MACE-MPA-0 (machine-learned potential) predicts that WSiC2 [Pmn21] has a volume of 11 Å³/atom. DFT-PBE gives orthorhombic Ti₃GeO₈ [Immm] a volume of 10 Å³/atom. PET-OMat-S (machine-learned potential) gives monoclinic ordered PdGe₀.₅Si₀.₅ [P2₁/m] a volume of 16 Å³/atom. PBEsol+D3(BJ) gives CdI2-type MgBr₂ a volume of 25 Å³/atom. DFT-PBEsol predicts that hexagonal ordered Sn₀.₅Ge₀.₅ [P6₃mc] has a volume of 28 Å³/atom. Stillinger-Weber (force field) predicts that wurtzite ZnS has a volume of 20 Å³/atom. Measurements on it find a volume of 19.81 Å³/atom (diffraction). DFT-PBEsol predicts that zinc-blende CdSe [F4̄3m] has a volume of 28 Å³/atom. Experimentally, CdSe (P63mc) has a volume of 28.05 Å³/atom (diffraction). PET-OMat-S (machine-learned potential) gives LaIrSi-type PtBaAs a volume of 27 Å³/atom. DFT-PBEsol predicts that CaBaS2 [R-3m] has a volume of 27 Å³/atom. DFT-PBEsol predicts that rutile TiO₂ has a volume of 10 Å³/atom. As measured, it has a volume of 10.38 Å³/atom (diffraction). DFT-PBE predicts that rhombohedral yttrium scandium indium oxide (Y₃ScIn₄O₁₂) [R3] has a volume of 14 Å³/atom. MACE-MPA-0 (machine-learned potential) predicts that trigonal tantalum niobium vanadium nitride (Ta₄NbVN₆) [P3] has a volume of 11 Å³/atom. MACE-MPA-0 (machine-learned potential) predicts that KCaCO3F [P-6m2] has a volume of 15 Å³/atom. In the lab, it shows a volume of 14.34 Å³/atom (295 K, diffraction). DFT-PBEsol gives monoclinic yttrium scandium indium nitride (Y₃Sc₂InN₆) [Cm] a volume of 13 Å³/atom. DFT-PBEsol predicts that tetragonal Li₃Cl₂Br [I4/mmm] has a volume of 18 Å³/atom. WC predicts that tetragonal Hf₂CN [P4/mmm] has a volume of 12 Å³/atom. PET-OMAD-S (machine-learned potential) predicts that hexagonal sodium lithium calcium nitride (NaLiCa₆N₂) [P6̄m2] has a volume of 28 Å³/atom. PET-OMat-S (machine-learned potential) gives monoclinic molybdenum nickel silicide (MoNiSi₄) [C2/m] a volume of 15 Å³/atom. DFT (LDA) predicts that cubic BaCl2 [Fm-3m] has a volume of 30 Å³/atom. As measured, BaCl2 (Fm-3m) has a volume of 32.95 Å³/atom (diffraction). MACE-MPA-0 (machine-learned potential) predicts that cubic ordered Zn₀.₂₅Cd₀.₇₅O [P4̄3m] has a volume of 16 Å³/atom. PET-OMat-S (machine-learned potential) gives dhcp Co a volume of 11 Å³/atom. In the lab, Co (Fm-3m) shows a volume of 11.13 Å³/atom (291 K, diffraction). DFT-PBE predicts that Cu3VSe2S2 [Cmm2] has a volume of 21 Å³/atom. SevenNet-l3i5 (machine-learned potential) gives AgTcO4 [I41/a] a volume of 14 Å³/atom. In the lab, it shows a volume of 13.84 Å³/atom (100 K, diffraction). DFT-PBEsol predicts that trigonal hafnium tantalum niobium carbide (HfTaNbC₃) [P3m1] has a volume of 11 Å³/atom.